First-principles data

Experiment gives TlCo2S2 (I4/mmm) a volume of 18.13 Å³/atom (diffraction). Within DFT (PBE), ThCr2Si2-type TlCo₂S₂ is found to have a volume per atom of 18.2 Å3/atom.